{"formula": "AlRuCo3Ti3", "sg": "C222_1, orthorhombic", "case": "strained +4.5% in shear between [100] and [010]", "xc": "CHGNet 0.3.0 (machine-learned potential)", "strain-induced change in total energy [meV atom⁻¹]": 3.405, "shear stress [GPa]": 1.383}
{"formula": "AlSnO3", "sg": "P-31m", "xc": "r²SCAN", "K_0 [GPa]": 117}
{"formula": "HfIrSb", "sg": "P-42m", "xc": "PET-OMat-S (machine-learned potential)", "ΔE_f [eV/atom]": -0.7}
{"formula": "VTa2Hf3N6", "sg": "P3m1, trigonal", "xc": "SevenNet-l3i5 (machine-learned potential)", "G_H [GPa]": 123.3, "Young's modulus (Voigt–Reuss–Hill average) [GPa]": 323.4, "elastic modulus C11 [GPa]": 454.1, "elastic modulus C12 [GPa]": 197.7, "elastic modulus C13 [GPa]": 195.8, "elastic modulus C33 [GPa]": 487.2}
{"formula": "WO3", "sg": "P-42_1m, tetragonal", "expt.": "WO3 (P21/c): volume 13.22 Å³/atom (diffraction)", "xc": "PET-OMAD-S (machine-learned potential)", "atomic volume [Å³/atom]": 14}
{"formula": "SnAlV6", "sg": "Pm-3, cubic", "xc": "GGA-PBEsol", "K_0 [GPa]": 173}
{"formula": "Cu5PtPd2", "sg": "Cmmm, orthorhombic", "case": "lattice parameters set to Pd2PtNi5 values", "xc": "r²SCAN", "N(E) within ~0.2 eV of E_F [states/eV per atom]": 0.463}
{"formula": "SrVSbO6", "sg": "P-1", "case": "P-1 order with 67% unlike pairs", "xc": "revTPSS", "remark": "doubtful: it includes the strain energy of another functional's geometry", "energy relative to the Cm ordering [meV atom⁻¹]": -2.962}
{"formula": "IrRe3", "sg": "Pm-3m, cubic", "xc": "r²SCAN", "aggregate compressional wave velocity V_P [km s⁻¹]": 5.681, "speed of sound (shear waves, polycrystal) [km s⁻¹]": 3.193, "Debye temperature Θ_D from the average sound velocity [K]": 433.5}
{"formula": "Ir4Hg3Si", "sg": "I4/mmm", "xc": "r²SCAN", "theoretical density [g/cm3]": 18.07, "mean distance to the closest neighbouring atom [Å]": 2.704, "unit-cell edge length a [Å]": 4.272, "lattice parameter c [Å]": 14.09, "avg. 1NN shell distance (Hg site) [Å]": 2.941}
{"formula": "In2Rh", "sg": "I4/mcm, tetragonal", "xc": "GGA-PBEsol", "atomic volume [Å³/atom]": 20}
{"formula": "Pb2H6Zn", "sg": "P2_1/c, monoclinic", "xc": "r2SCAN-L", "computed band gap [eV]": 1.2}